DFT results

[revPBE] Sr3Hf2NbO9 (P-3m1): density of states within about 0.4 eV of the Fermi energy = 0.216 states/eV per atom
[PBE] CaO6SrTi2 (P4/mmm): calculated band gap Eg = 1.87 eV
[LDA] Fe7Si4 (P-6m2) (remark: doubtful: it includes the strain energy of another functional's geometry): formation energy per atom = -0.37 eV per atom
[HSEsol] GeHfO8Ti2 (Cm): calculated minimum direct band gap = 4.060 eV
[EAM (force field)] hcp Re (P63/mmc), +1.6% uniaxial strain along [1-100]: volume = 14.8 Å³/atom [measured: unstrained Re (P63/mmc): volume = 14.71 Å³/atom (diffraction)]
[PBEsol] Co3Pd (C2/m), -1.5% biaxial strain in the (001) plane: volume = 11.3 Å³/atom
[PET-OMAD-S (machine-learned potential)] Al2Ga3InN6 (P3m1): Hill shear modulus = 90.03 GPa, isotropic Young's modulus in the Voigt–Reuss–Hill (VRH) scheme = 230.2 GPa, C11 = 312.5 GPa, C12 = 109.8 GPa, C13 = 86.39 GPa, C33 = 368.4 GPa
[r2SCAN] 4H-SiC (P63mc), -1.5% biaxial strain in the (0001) plane: calculated band gap Eg = 2.52 eV [measured: unstrained SiC (4H, P63mc): band gap = 3.26 eV (300 K)]